Within DFT (r2SCAN), TiNi8GeSi6 in R3, no. 146 is found to have an average volume per atom of 11.7 Å3/atom. Within DFT (r2SCAN), SnSiGe2 in Pm, no. 6 is found to have an average volume per atom of 24.8 Å3/atom. HgSbS2Cl in Pnma, no. 62 was studied in PET-OMat-S+D3(BJ) (machine-learned potential), where its average volume per atom equals 23.5 Å3/atom. Within DFT-PBE, GaIn3Mg2O8 in R-3m, no. 166 is found to have an average volume per atom of 12.6 Å3/atom. Within PBE+D3(BJ), Li3PSe3S in Cm, no. 8 is found to have an average volume per atom of 21.0 Å3/atom. SnGe2Si21 in Cm was studied in PET-OMat-S (machine-learned potential), where its average volume per atom equals 21.2 Å3/atom. Fe4Ni in Fmmm was studied in EAM (force field), where its average volume per atom equals 11.7 Å3/atom. Bi2Al3V3Sb in C2, no. 5 was studied in PET-OMat-S (machine-learned potential), where its average volume per atom equals 18.1 Å3/atom. InLu3Ga4O12 in R3, no. 146 was studied in DFT-PBEsol, where its average volume per atom equals 11.8 Å3/atom. Within RPBE, Hf2SnO6 in C222, no. 21 is found to have an average volume per atom of 25.1 Å3/atom. Within PET-OMat-S (machine-learned potential), SnMn3 in P6_3/mmc, no. 194 is found to have an average volume per atom of 13.1 Å3/atom. Within MACE-MPA-0 (machine-learned potential), Cu2Pt in I4/mmm, no. 139 (remark: doubtful: it relaxed to a cell whose proportions differ from the given one's by over 8%) is found to have an average volume per atom of 13.4 Å3/atom. Within DFT-PBEsol, AlGaO3 in R32, no. 155 is found to have an average volume per atom of 9.1 Å3/atom. Within SevenNet-0 (machine-learned potential), AgK3H2N2 in R3m, no. 160 is found to have an average volume per atom of 18.8 Å3/atom. Within DFT-PBE, CsCl-type RuHf is found to have an average volume per atom of 17.0 Å3/atom. Measurements on RuHf (Pm-3m) find a volume of 16.77 Å³/atom (diffraction). hexagonal-diamond Ge in P63/mmc was studied in PET-OMAD-S (machine-learned potential), where its average volume per atom equals 22.8 Å3/atom. Measurements on Ge (Fd-3m) find a volume of 22.63 Å³/atom (298 K, diffraction). Within DFT-PBE, chalcopyrite GaLiTe2 in I-42d, no. 122 is found to have an average volume per atom of 30.7 Å3/atom. Nb2Li2N3F3 in C2, no. 5 was studied in SevenNet-0 (machine-learned potential), where its average volume per atom equals 12.0 Å3/atom. Within PET-OMat-S (machine-learned potential), orthorhombic Ta3N5 is found to have an average volume per atom of 13.0 Å3/atom. As measured, it has a volume of 12.73 Å³/atom (diffraction). Within EAM (force field), Mo2Fe in P-3m1, no. 164 is found to have an average volume per atom of 14.4 Å3/atom. LiPd2BiO4 in P4/nmm was studied in SevenNet-0 (machine-learned potential), where its average volume per atom equals 13.5 Å3/atom. In experiments on LiPd2BiO4 (P4/nmm), the volume is 13.00 Å³/atom (diffraction). VScZr5Te2 in Amm2, no. 38 was studied in PET-MAD-S 1.6 (machine-learned potential), where its average volume per atom equals 21.7 Å3/atom. K2TaNbO6 in P4/mmm was studied in revPBE, where its average volume per atom equals 13.3 Å3/atom. AuGaTe2 in Cm was studied in DFT-PBE, where its average volume per atom equals 32.9 Å3/atom.